When InTaSe2 in P-6m2 is calculated with r2SCAN meta-GGA, the volume is 24 Å³/atom. When NdOBr (neodymium oxide bromide) in P4/nmm is calculated with GGA-PBE, the volume is 25 Å³/atom. When pyrite-type NiSe2 in Pa-3 is calculated with r2SCAN meta-GGA, the ΔE_f is -0.3 eV/atom. As measured, NiSe2 (Pa-3) has a formation enthalpy of -26 kcal/mol (298 K). When MnCu in P4/mmm is calculated with r2SCAN meta-GGA, the maximum local magnetic moment is 3.92 μ_B, the volume magnetization μ_0M is 0.00 T, the absolute value of the spin polarization at E_F is 0.0 % and the E(lowest non-FM order) − E(FM) is -20 meV per magnetic atom. When K2Zn3As3 in P-62m is calculated with r2SCAN+rVV10, the density ρ is 3.59 g/cc, the E_hull (compound itself excluded from the hull) is 164 meV per atom, the cohesive energy per atom is 2.35 eV/atom and the total DOS at the Fermi energy is 0.47 per eV per atom. We ran r2SCAN meta-GGA on CsUO3Cl in C2/m and found that its shear modulus is 11 GPa and its E is 29 GPa. We ran r2SCAN meta-GGA on BaPd2As2 in I4/mmm and found that its density ρ is 7.82 g/cc, its E_hull (compound itself excluded from the hull) is -15 meV per atom, its cohesive energy per atom is 4.05 eV/atom and its total DOS at the Fermi energy is 0.39 per eV per atom. When Pb2MgO2Cl2 in I4/mmm is calculated with HSE06 hybrid DFT, the volume is 19 Å³/atom. When NaF3 in R-3m is calculated with GGA-PBE, the volume is 16 Å³/atom. When CrO (chromous oxide) in Cccm is calculated with r2SCAN+U+rVV10, the ΔE_f is -1.9 eV/atom. When LaTiSbO in P4/nmm is calculated with r2SCAN+rVV10, the maximum local magnetic moment is 1.24 μ_B, the volume magnetization μ_0M is 0.00 T, the absolute value of the spin polarization at E_F is 0.0 % and the E(lowest non-FM order) − E(FM) is -1 meV per magnetic atom. We ran r2SCAN meta-GGA on YPd2Ga3 in P6/mmm and found that its density ρ is 8.19 g/cc, its E_hull (compound itself excluded from the hull) is 4 meV per atom, its cohesive energy per atom is 4.26 eV/atom and its total DOS at the Fermi energy is 0.32 per eV per atom. When Li3AsSe4 in P-43m is calculated with r2SCAN meta-GGA, the theoretical minimum direct band gap is 0.53 eV. We ran r2SCAN+rVV10 on Y3O4Br in Cmcm and found that its volume is 17 Å³/atom. We ran r2SCAN+D4 on Hg3ZnCl4 in C2/m and found that its lattice energy is 386.5 kJ/mol. When TmTiSbO6 in P312 is calculated with r2SCAN meta-GGA, the volume is 12 Å³/atom. We ran r2SCAN+U on CaFe2GeO6 in C2 and found that its ΔE_f is -2.1 eV/atom. We ran HSE06 hybrid DFT on LiBePO4 (lithium beryllium phosphate) in I-4 and found that its theoretical band-gap energy is 8.6 eV. We ran r2SCAN meta-GGA on Li4Sr3Ti2N6 in C2/m and found that its density ρ is 3.85 g/cc and its cohesive energy per atom is 4.47 eV/atom. When LiThON in P3m1 is calculated with r2SCAN meta-GGA, the ΔE_f is -2.2 eV/atom. When SrGeB2O6 in P4cc (no spin) is calculated with r2SCAN meta-GGA, the density ρ is 4.28 g/cc and the cohesive energy per atom is 6.00 eV/atom. We ran r2SCAN+rVV10 on TlAgCdSe2 in P3m1 and found that its net magnetization is 0.0 μ_B/atom. When RbCuI2 in I-4m2 is calculated with r2SCAN meta-GGA, the density ρ is 4.81 g/cc, the E_hull (compound itself excluded from the hull) is 37 meV per atom and the cohesive energy per atom is 2.72 eV/atom. When ZnMnF4 in I41md is calculated with r2SCAN meta-GGA, the maximum local magnetic moment is 4.20 μ_B, the volume magnetization μ_0M is 0.00 T and the E(lowest non-FM order) − E(FM) is -15.9 meV per magnetic atom. We ran r2SCAN+rVV10 on CrF3 (chromic fluoride) in I4132 and found that its ΔE_f is -3.0 eV/atom. Measurements on CrF3 (R-3c) find a formation enthalpy of -1173 kJ/mol (298 K). When PbO in Cmc21 is calculated with HSE06+D3, the theoretical minimum direct band gap is 2.25 eV, the density ρ is 9.84 g/cc and the E_hull (compound itself excluded from the hull) is 56 meV per atom. In the lab, PbO (P4/nmm) shows a smallest direct gap of 2.84 eV (300 K, optical absorption). In the lab, PbO (phase not stated) shows a density of 9.6 g/cm³. We ran GGA-PBE on Mn3NiC in P-4m2 and found that its theoretical band-gap energy is 0.0 eV. When SrCaSi2N4 in P-1 is calculated with PBE0, the E_g (PBE0) is 5.43 eV. We ran r2SCAN+rVV10 on Tl2Mg(CO3)2 in R-3m and found that its net magnetization is 0.0 μ_B/atom. When Li2Y2CdTe5 in P3m1 is calculated with HSE06 hybrid DFT, the theoretical minimum direct band gap is 2.03 eV, the density ρ is 5.01 g/cc and the E_hull (compound itself excluded from the hull) is 28 meV per atom. When Ga2Se2S in Cc is calculated with HSE06 hybrid DFT, the theoretical minimum direct band gap is 2.26 eV. When CdFe(CO3)2 in P-1 is calculated with a test of r2SCAN+U's magnetic order (no splitting calculated), the HSE06 mean altermagnetic band splitting is 0.000 eV.